{"compound": "CuMn2Ti2O10H4", "space_group": "P21/c", "method": "PBE0", "net moment [μB per atom]": 0.00}
{"compound": "Tl3Pa", "space_group": "Pm-3m", "method": "r²SCAN", "computed band gap [eV]": 0.00}
{"compound": "CuCl2", "space_group": "C2/m", "method": "PBE", "largest atomic moment [μB]": 0.47, "magnetisation [T]": 0.00, "lead of parallel spins over the best other order [meV per magnetic atom]": -29, "lab value": "CuCl2 (monoclinic layered, C2/m): ordered moment = 0.5 μB (for Cu, 2 K, neutron powder diffraction)"}
{"compound": "Ba8Co6Nb2O23", "space_group": "P1", "method": "r2SCAN+U", "density [g/cm³]": 6.31, "energy above competing phases [meV/atom]": 16}
{"compound": "Pb5Mg2Te2I10", "space_group": "P-3m1", "method": "r2SCAN+rVV10", "computed band gap [eV]": 1.43}
{"compound": "Li2Mg3C3N12", "space_group": "C2/m", "method": "r2SCAN+rVV10", "volume [Å³ per atom]": 10.6}
{"compound": "PtLiAs", "space_group": "P4/nmm", "method": "r²SCAN", "computed band gap [eV]": 0.00}
{"compound": "ErOs2Si2", "space_group": "I4/mmm", "method": "r²SCAN", "remark": "4f moments left out", "net moment [μB per atom]": 0.00}
{"compound": "BiAgSeBr2", "space_group": "C2/m", "method": "HSE06+D3", "volume [Å³ per atom]": 26.8}
{"compound": "BiPd6Ce", "space_group": "Fm-3m", "method": "r²SCAN", "density [g/cm³]": 11.68, "energy above competing phases [meV/atom]": 33, "cohesive energy [eV/atom]": 4.36, "states at Fermi level [per eV per atom]": 0.81}
{"compound": "V4CuTe4", "space_group": "I4/m", "method": "PBEsol", "density [g/cm³]": 7.15, "states at Fermi level [per eV per atom]": 0.66}
{"compound": "Rb3GeTe3", "space_group": "C2/m", "method": "PBE", "density [g/cm³]": 3.87, "energy above competing phases [meV/atom]": -46, "cohesive energy [eV/atom]": 2.71}
{"compound": "Sn2InNa", "space_group": "P212121", "method": "mBJ", "computed excess of the least direct gap over the band gap in mBJ [eV]": 0.22}
{"compound": "AlPt2Zr2Sb", "space_group": "Pmn21", "method": "r2SCAN+D3", "density [g/cm³]": 9.70, "energy above competing phases [meV/atom]": -84}
{"compound": "SnPtZr", "space_group": "P-62m", "method": "r²SCAN", "energy of formation [eV per atom]": -0.89}
{"compound": "Zn3Cs2N2S", "space_group": "P21", "method": "r²SCAN", "density [g/cm³]": 4.33, "energy above competing phases [meV/atom]": 79, "cohesive energy [eV/atom]": 2.69}